Computed values

| formula | space group | functional | result | measured |
|---|---|---|---|---|
| YbGa2 | P6_3/mmc | r2SCAN meta-GGA | density 8.61 g/cm³; energy above competing phases -55 meV/atom; cohesive energy 3.24 eV/atom; states at Fermi level 0.29 per eV per atom | - |
| FeGeSbO6 | P4_2nm | r2SCAN+U | net magnetic moment 0.0 μB per atom | - |
| D022 VAl3 | - | r2SCAN meta-GGA | formation energy -0.3 eV per atom | formation enthalpy -111 kJ/mol, or -0.288 eV per atom (at 298 K, by calorimetry) |
| Ge3Te4 | C2/m | r2SCAN meta-GGA | formation energy 0.0 eV per atom | - |
| ilmenite AgSbO3 | R-3 | the study of doping limits (r2SCAN, against HSE06's band edges) | p-type doping limit above the valence-band top 0.76 eV; n-type doping limit below the conduction-band bottom -0.42 eV | - |
| ZrMnSi | Pnma | r2SCAN+rVV10 | shear modulus 101 GPa; Young's modulus 242 GPa | - |
| Fe11Co5 | P4/mmm | r2SCAN, with independent particles | film's extinction coefficient k at 248 nm 2.60; film's refractive index n at 248 nm 1.10 | - |
| Nb3Rh | Pm-3n | r2SCAN, quasi-harmonic to first order | mean linear thermal expansion at 300 K by r2SCAN 5.5 10⁻⁶/K; mean linear thermal expansion from 300 to 1000 K by r2SCAN 5.7 10⁻⁶/K; mean Grüneisen parameter at 300 K by r2SCAN 1.48; thermal pressure coefficient at 300 K by r2SCAN 3.47 MPa/K | - |
| Sr2Ti3O8 | C2/m | r2SCAN meta-GGA | density 4.29 g/cm³; energy above competing phases 46 meV/atom; cohesive energy 6.48 eV/atom | - |
| LaYO2(O2) | P2_1/m | r2SCAN0 | formation energy -3.2 eV per atom | - |
| Sr2ZnAl | R3m | r2SCAN meta-GGA | formation energy -0.2 eV per atom | - |
| NaTi2(AsO4)3 | R-3c | HSE06 hybrid DFT | formation energy -2.0 eV per atom | - |